Simulation summary

GGA-PBEsol gives U₄Ir₄TlIn in P4/m, #83 (ε_biax = +1.5% in the (001) plane) an a of 7.766 Å, a c lattice constant of 3.367 Å, a calculated density of 16.68 g/cm^3, an average nearest-neighbor distance of 2.820 Å, a shortest In nearest-neighbour distance of 2.999 Å and a longest In–neighbour distance in the first coordination sphere of 3.367 Å.

r2SCAN meta-GGA gives Hf3Rh2PdAl3 in P-62m an a of 7.133 Å, a c lattice constant of 3.452 Å, a calculated density of 10.14 g/cm^3 and an average nearest-neighbor distance of 2.643 Å.

HSE06 hybrid DFT predicts that Cd₂Be₃Te₅ in I4̄m2, #119 has an a of 4.186 Å, a c lattice constant of 30.90 Å, a calculated density of 5.460 g/cm^3 and an average nearest-neighbor distance of 2.543 Å.

GGA-PBEsol predicts that WFeRu₆ in P4/mmm, #123 (remark: not the ground state) has an a of 5.333 Å, a c lattice constant of 3.763 Å, a calculated density of 13.13 g/cm^3, an average nearest-neighbor distance of 2.615 Å, a shortest Ru nearest-neighbour distance of 2.577 Å and a longest Ru–neighbour distance in the first coordination sphere of 2.756 Å.

HSE06 hybrid DFT gives ThNF in R3̄m, #166 an a of 3.997 Å, a c lattice constant of 20.31 Å, a calculated density of 9.399 g/cm^3 and an average nearest-neighbor distance of 2.434 Å. Experimentally, it has a = 4.009, c = 20.239 Å.

r2SCAN+D3(BJ) predicts that GeI₃F in Pnma, #62 (4.5 GPa) has an a of 8.387 Å, a unit cell dimension b of 10.64 Å, a c lattice constant of 6.623 Å, a calculated density of 5.308 g/cm^3, an average nearest-neighbor distance of 2.180 Å and a first-shell ⟨d⟩ at the Ge site of 1.745 Å.

r2SCAN meta-GGA predicts that a nanosheet of CrOCl (in-plane uniaxial ε = -1%, ⊥ shortest lattice translation) has an a of 3.196 Å, a unit cell dimension b of 3.829 Å, an average nearest-neighbor distance of 2.085 Å, a vertical distance between the top and bottom atoms of 5.083 Å, a shortest Cl nearest-neighbour distance of 2.326 Å and a longest Cl–neighbour distance in the first coordination sphere of 2.326 Å.

PBE+U predicts that Li4BiMn3O8 in R-3m has an a of 6.294 Å and a c lattice constant of 15.01 Å.

r2SCAN meta-GGA gives CaLaGaSn in Amm2, #38 an a of 4.356 Å, a unit cell dimension b of 4.737 Å, a c lattice constant of 11.41 Å, a calculated density of 5.181 g/cm^3 and an average nearest-neighbor distance of 3.015 Å.

r2SCAN meta-GGA predicts that V₇Mo₂ in C2/m, #12 has an a of 9.513 Å, a unit cell dimension b of 3.028 Å, a c lattice constant of 9.072 Å, a calculated density of 7.333 g/cm^3, an average nearest-neighbor distance of 2.591 Å and a β (conventional cell) of 108.1 degrees.

r2SCAN meta-GGA gives Hf2NiCu3AlGa in P3m1 an a of 4.139 Å, a c lattice constant of 15.81 Å, a calculated density of 9.953 g/cm^3, an average nearest-neighbor distance of 2.515 Å, a shortest Ga nearest-neighbour distance of 2.460 Å and a longest Ga–neighbour distance in the first coordination sphere of 2.520 Å.

rVV10 gives NdOAt in P4/nmm, #129 an a of 4.141 Å, a c lattice constant of 9.410 Å, a calculated density of 7.622 g/cm^3 and an average nearest-neighbor distance of 2.754 Å.

r2SCAN meta-GGA gives TiCo₄Al₃ in I4/mmm, #139 (6 GPa) an a of 4.003 Å, a c lattice constant of 11.37 Å, a calculated density of 6.648 g/cm^3, an average nearest-neighbor distance of 2.442 Å, a shortest Co nearest-neighbour distance of 2.434 Å and a longest Co–neighbour distance in the first coordination sphere of 2.463 Å.

HSE06 hybrid DFT gives GaAlSe₂ in I4/mcm, #140 an a of 7.815 Å, a c lattice constant of 6.208 Å, a calculated density of 4.461 g/cm^3, an average nearest-neighbor distance of 2.578 Å, a shortest Al nearest-neighbour distance of 2.402 Å and a longest Al–neighbour distance in the first coordination sphere of 2.402 Å.

r2SCAN meta-GGA gives Ba₂SrSn₂O₇ in I4/mmm, #139 (10 GPa) an a of 4.030 Å, a c lattice constant of 20.96 Å, a calculated density of 6.944 g/cm^3, an average nearest-neighbor distance of 2.171 Å, a shortest O nearest-neighbour distance of 2.003 Å and a longest O–neighbour distance in the first coordination sphere of 2.050 Å.

r2SCAN+rVV10 gives SnO in Pca2₁, #29 (uniaxially strained by +3% along [100]) an a of 5.499 Å, a unit cell dimension b of 5.583 Å, a c lattice constant of 5.070 Å, a calculated density of 5.748 g/cm^3, an average nearest-neighbor distance of 2.107 Å and a shortest O nearest-neighbour distance of 2.107 Å. As measured, unstrained SnO (P4/nmm) has a density of 6.45 g/cm³ (given as specific gravity).

GGA-PBEsol predicts that Hf₂CrMn₃ in R3̄m, #166 has an a of 4.966 Å, a c lattice constant of 11.69 Å, a calculated density of 11.45 g/cm^3, an average nearest-neighbor distance of 2.553 Å, a shortest Cr nearest-neighbour distance of 2.419 Å and a longest Cr–neighbour distance in the first coordination sphere of 2.419 Å.

r2SCAN meta-GGA gives Ca2MgPt4Al3 in P-4m2 (remark: doubtful) an a of 4.198 Å and a c lattice constant of 10.73 Å.

GGA-PBEsol gives MnPt7 in Cmmm (-0.75% biaxial strain in the (001) plane) an a of 5.438 Å, a unit cell dimension b of 11.00 Å, a c lattice constant of 3.931 Å, a calculated density of 20.07 g/cm^3, an average nearest-neighbor distance of 2.695 Å and a shortest Pt nearest-neighbour distance of 2.674 Å.

HSE06 hybrid DFT gives Na₂CaHfTe₄ in P2/m, #10 (ε_biax = +2% in the (010) plane) an a of 7.764 Å, a unit cell dimension b of 4.265 Å, a c lattice constant of 8.017 Å, a calculated density of 5.092 g/cm^3, an average nearest-neighbor distance of 3.041 Å and a shortest Hf nearest-neighbour distance of 2.907 Å.

GGA-PBEsol predicts that SnSiO₄ in Cmmm, #65 has an a of 6.275 Å, a unit cell dimension b of 6.437 Å, a c lattice constant of 2.956 Å, a calculated density of 5.862 g/cm^3 and an average nearest-neighbor distance of 1.839 Å.

r2SCAN meta-GGA predicts that HfNbZn₆ in P4/mmm, #123 has an a of 3.949 Å, a c lattice constant of 7.903 Å, a calculated density of 8.944 g/cm^3 and an average nearest-neighbor distance of 2.766 Å.

r2SCAN meta-GGA gives NbIr2Co in Cmcm an a of 5.457 Å, a unit cell dimension b of 9.369 Å, a c lattice constant of 4.359 Å, a calculated density of 15.98 g/cm^3, an average nearest-neighbor distance of 2.647 Å and a smallest separation between any iridium atom and another atom of 2.639 Å.

r2SCAN meta-GGA predicts that Hf₃B₄ in Immm, #71 (5 GPa) has an a of 3.159 Å, a unit cell dimension b of 3.469 Å, a c lattice constant of 14.50 Å, a calculated density of 12.10 g/cm^3, an average nearest-neighbor distance of 2.111 Å and a shortest Hf nearest-neighbour distance of 2.464 Å.

r2SCAN meta-GGA predicts that BaSrFe₂O₆ in P4/mmm, #123 has an a of 3.887 Å, a c lattice constant of 7.764 Å, a calculated density of 6.124 g/cm^3, an average nearest-neighbor distance of 2.091 Å, a shortest Ba nearest-neighbour distance of 2.749 Å and a longest Ba–neighbour distance in the first coordination sphere of 2.796 Å.

r2SCAN+D3(BJ) predicts that S in Pnnm (-1.5% biaxial strain in the (001) plane) has an a of 4.558 Å, a unit cell dimension b of 8.973 Å, a c lattice constant of 14.66 Å, a calculated density of 2.130 g/cm^3, an average nearest-neighbor distance of 2.048 Å and a shortest S nearest-neighbour distance of 2.047 Å. As measured, S (Pnnm) has a = 4.725, b = 9.104, c = 14.532 Å (diffraction, on the paper's own axes). As measured, unstrained S (cyclododecasulfur (S12), orthorhombic, Pnnm) has a density of 2.02 g/cm³ (single crystal, X-ray).

HSE06 hybrid DFT gives Y6WS12 in R-3 (-0.8% biaxial strain in the (0001) plane) an a of 11.55 Å, a c lattice constant of 11.31 Å, a calculated density of 4.200 g/cm^3, an average nearest-neighbor distance of 2.537 Å, a shortest Y nearest-neighbour distance of 2.629 Å and a longest Y–neighbour distance in the first coordination sphere of 3.043 Å.

GGA-PBEsol predicts that MnRhCoAl in F4̄3m, #216 has an a of 5.810 Å, a calculated density of 8.254 g/cm^3 and an average nearest-neighbor distance of 2.516 Å.

r2SCAN+rVV10 gives In₂ZrBr₆ in P3̄1m, #162 (3 GPa) an a of 7.447 Å, a c lattice constant of 5.720 Å, a calculated density of 4.838 g/cm^3, an average nearest-neighbor distance of 2.723 Å and a first-shell ⟨d⟩ at the Br site of 2.627 Å.

r2SCAN meta-GGA predicts that Ge₃Sn₈C in P3m1, #156 (ε_biax = +1.5% in the (0001) plane) has an a of 4.387 Å, a c lattice constant of 21.24 Å, a calculated density of 5.534 g/cm^3, an average nearest-neighbor distance of 2.572 Å, a shortest Sn nearest-neighbour distance of 2.595 Å and a longest Sn–neighbour distance in the first coordination sphere of 2.839 Å.

r2SCAN meta-GGA predicts that Sn₃Ge₁₂Pb in P3m1, #156 has an a of 4.187 Å, a c lattice constant of 27.55 Å, a calculated density of 5.698 g/cm^3, an average nearest-neighbor distance of 2.526 Å, a shortest Pb nearest-neighbour distance of 2.647 Å and a longest Pb–neighbour distance in the first coordination sphere of 2.703 Å.

GGA-PBE gives Tb₁₂Fe₂Cd₃ in I4/mmm, #139 an a of 9.699 Å and a c lattice constant of 9.917 Å.